[PBE+D3(BJ)] molybdenite (molybdenum(IV) sulfide) (P6_3/mmc, hexagonal), Bi-on-S substitution (Bi(S)), +3.6% biaxial strain in the (0001) plane, 1/16 doping: energy of substitution = 2.3 eV
[PBEsol] GaBO2S (Ima2, orthorhombic): lattice constant a = 4.778 angstrom, lattice constant b = 9.011 angstrom, unit-cell parameter c = 6.197 angstrom, volumetric mass density = 3.599 g/cm³, average nearest-neighbour interatomic distance = 1.669 angstrom, minimum interatomic distance = 1.367 angstrom
[PBEsol] FeCoB2 (Pmc2_1, orthorhombic), (010) surface plane, d_slab = 11.7 Å: density of states within about 0.2 eV of the Fermi energy = 0.730 states/eV per atom, spin polarization near the Fermi level = -38.81 %, maximum local spin moment = 2.056 μB
[WC] c-boron monophosphide (remark: doubtful: it includes the strain energy of another functional's geometry): E_f = -0.4 eV/atom; vs lab value: formation enthalpy -115.5 kJ/mol (cubic, 298 K)
[PBE] MgFeB4 (P6/mmm, hexagonal), (11-20) surface plane, d_slab = 4.5 Å: total magnetic moment per atom = 0.1 μ_B/atom
[r²SCAN] β-tantalum heminitride: K_0 = 302 GPa; vs lab value: Ta2N (phase not stated): bulk modulus 360 GPa
[PBEsol] WMoSi2 (P-3m1), (10-10) surface, 10.7 Å film: specific surface energy = 2.3 J/m2
[PBEsol] ordered ZnS0.75Se0.25 (Pm, monoclinic), In-on-Zn substitution (In(Zn)) (site 1 of 4), In doping level: 25%: calculated largest gap near E_F = 0.553 eV, calculated HOMO-LUMO gap = 0.000 eV
[PBE] tetragonal CsO2 (I4/mmm), Rb substituting for Cs, 1 in 8 (remark: doubtful): density of states within about 0.4 eV of the Fermi energy = 1.325 states/eV per atom
[TPSS] Ga5Al2Sb7 (Imm2, orthorhombic), neutral interstitial Li (Li(i)), vs. pure elements, 28 atoms/cell (remark: doubtful: it includes the strain energy of another functional's geometry): E_f = 0.1 eV
[rev-vdW-DF2] ordered SnS0.75Se1.25 (Pm, monoclinic), freestanding sheet, 1L nanosheet (remark: doubtful): effective mass of electrons = 0.35 mₑ
[r²SCAN] BaMn2Sb2 (I4/mmm, tetragonal): maximum local spin moment = 4.154 μB; vs lab value: ordered moment 3.83 μB (for Mn, at 6 K, by neutron diffraction, on a single crystal)
[PBE] Ta2NbN3 (P-6m2, hexagonal), O-on-N substitution (O(N)) (next to 3 Nb and 3 Ta), 1-in-12 replacement: energy of substitution = -0.6 eV
[PBEsol] ordered Sn0.5Ge0.5O2 (Cmmm, orthorhombic), (010) surface plane, d_slab = 16.4 Å: calculated band-gap energy = 0.9 eV
[r²SCAN] ordered CdSe0.5S0.25Te0.25 (Pmm2, orthorhombic): calculated band-gap energy = 0.8 eV
[LDA] HfZr2CN2 (Imm2), (010) surface, 9.2 Å film: work function φ = 2.7 eV
[PBEsol] MgBe2As2 (P-3m1, trigonal), (11-20) surface plane, d_slab = 11.3 Å: specific surface energy = 0.8 J/m2
[PBE] AgTcO4 (silver pertechnetate) (I4_1/a, tetragonal), (001) surface plane, d_slab = 11.1 Å: ionization potential (IP) = 7.4 eV
[WC] FeCu4Al5 (P4/mmm), Ru substituting for Fe, 1 in 4 (remark: doubtful: it includes the strain energy of another functional's geometry): energy of substitution = -0.7 eV
[PBE] GaInO3 (R32, rhombohedral) (remark: doubtful: it includes the strain energy of another functional's geometry): E_f = -1.6 eV/atom
[PBEsol] CoCu (C2/m), (100) surface, 16.2 Å film: specific surface energy = 2.0 J/m2
[PBE] ordered BaHf0.5Zr0.5O3 (P4/mmm, tetragonal): lattice constant a = 5.966 angstrom, unit-cell parameter c = 4.218 angstrom
[HSE06] LiAgCl2 (R3m), (11-20) surface, 8.0 Å film: ionization potential (IP) = 7.6 eV
[PBE] ordered MgGe0.5Si0.5N2 (Pc, monoclinic), S-on-N substitution (S(N)) (site 1 of 4), 1-in-16 replacement (remark: doubtful: it includes the strain energy of another functional's geometry): energy of substitution = 2.9 eV